Simulation summary

crystal; symmetry; system; theory; volume per atom [A^3/atom]; lab value
MgCd2ZnSe4; I-4, #82; -; PET-OMAD-S+D3(BJ) (machine-learned potential); 25.2; -
Y2InGaO6; P-6m2; -; DFT (PBE); 13.7; -
InGaAlSb3; P3m1, #156; +1% [1-100] uniaxial strain; DFT (PBE); 32.8; -
anatase HfO2; -; -; DFT (PBE); 14.1; HfO2 (P21/c): volume 11.53 Å³/atom (diffraction)
HfPtSi; F-43m, #216; -; MS2; 18.4; HfPtSi (Pnma): volume 15.91 Å³/atom (diffraction)
HfZr2TiO8; Cm, #8; -; PET-OMat-S+D3(BJ) (machine-learned potential); 13.6; -
BaSrLaRuO6; R3, #146; (0001) in-plane biaxial strain of -4.5%; DFT (PBE); 15.6; -
PbRuSe4; Cmmm; -; DFT (PBE); 27.0; -